Calculated properties

* wurtzite AlP (space group #186), +1% axial strain in the [1-100] direction: GW (G₀W₀@PBE) computed band gap 2.7 eV [expt.: unstrained AlP (F-43m): band gap = 2.45 eV (300 K, indirect absorption edge)]
* monoclinic GaAl2BAs4 (space group #6): HSE03 computed band gap 0.9 eV
* monoclinic CdAlS2Cl (space group #10), at p = 3 GPa: r2SCAN computed band gap 1.9 eV
* orthorhombic Ga2AlAs3 (space group #44): GW (G₀W₀@PBE) computed band gap 1.8 eV
* monoclinic Y2Sc2GaN5 (space group #12): LDA computed band gap 0.4 eV
* monoclinic Cu2As2O7 (space group #5), +2% biaxial strain in (100), no Poisson relaxation: PBE (remark: not the ground state) computed band gap 0.0 eV
* monoclinic Ga5AlP4As2 (space group #8), -3% (100) biaxial strain: HSE06@PBE computed band gap 1.8 eV
* monoclinic Li2TaNbO6 (space group #5), +3.6% strain along the [010] axis, no transverse cell relaxation: HSE06@PBE computed band gap 5.7 eV
* trigonal BaSr2Hf3O9 (space group #164): PBE computed band gap 3.7 eV
* hexagonal WMo3O8 (space group #187), -2% axial strain in the [1-100] direction: LDA computed band gap 0.6 eV
* 1T-PtS2, fixed PtSe2 cell: HSE06+SOC computed band gap 0.7 eV [expt.: unstrained PtS2 (P-3m1): band gap = 0.95 eV (layer-type structure)]
* AlSb (space group F-43m): HSE06 computed band gap 1.7 eV [expt.: band gap = 1.6 eV]
* monoclinic Hf3TiN4 (space group #11), +1.2% (100) biaxial strain: PBE computed band gap 0.0 eV
* tetragonal BaCu2S2 (space group #139), -1% axial strain in the [100] direction: PBE+D3 computed band gap 0.3 eV [expt.: unstrained BaCu2S2 (α, Pnma): band gap = 2.3 eV]
* hexagonal ZnS: PBE0@PBE computed band gap 3.9 eV [expt.: band gap = 3.91 eV (2H, 2 K, gap at Gamma)]
* tetragonal BaPbSn2O6 (space group #123): PBE computed band gap 0.7 eV